| Formula | Space group | Case | Theory | Result | experiment |
|---|---|---|---|---|---|
| YGaTe3 | Cmc2_1, orthorhombic | - | HSE06+D3(BJ) | theoretical smallest direct gap 0.977 eV; hole mass (harmonic mean over directions) 0.312 m_e; shear modulus (Hill average) 14.86 GPa; Young's modulus (Hill average) 38.55 GPa; Poisson's ratio (Hill average) 0.297 | - |
| AuCuGa2O4 | P-6m2, hexagonal | at 4 GPa | HSE | theoretical smallest direct gap 2.845 eV | - |
| Ga2AlP2N | I-4m2, tetragonal | - | r2SCAN0 | theoretical smallest direct gap 2.430 eV | - |
| SnBr2I2 | C2/c, monoclinic | - | rVV10 | theoretical smallest direct gap 1.501 eV | - |
| Al3NbO7 | Cmcm, orthorhombic | - | B3LYP | theoretical smallest direct gap 2.793 eV; shear modulus (Hill average) 61.53 GPa; Young's modulus (Hill average) 155.9 GPa; Poisson's ratio (Hill average) 0.267; longitudinal speed of sound in a polycrystal 7.546 km/s; transverse speed of sound in a polycrystal 4.255 km/s | - |
| In2AlP2As | P3m1, trigonal | +1% biaxial strain in the (0001) plane | RS-DDH | theoretical smallest direct gap 1.466 eV | - |
| ordered Ga0.75Al0.25N | I-42m, tetragonal | -1.2% biaxial strain in the (001) plane | DD-RSH-CAM | theoretical smallest direct gap 4.157 eV | Ga0.75Al0.25N (alloy, P63mc): band gap = 3.95 eV (film, 106 nm, 300 K, spectroscopic ellipsometry) |
| ordered Cd0.5Zn0.5S | P-4m2, tetragonal | -0.8% uniaxial strain along [001] | HSE | theoretical smallest direct gap 2.389 eV | - |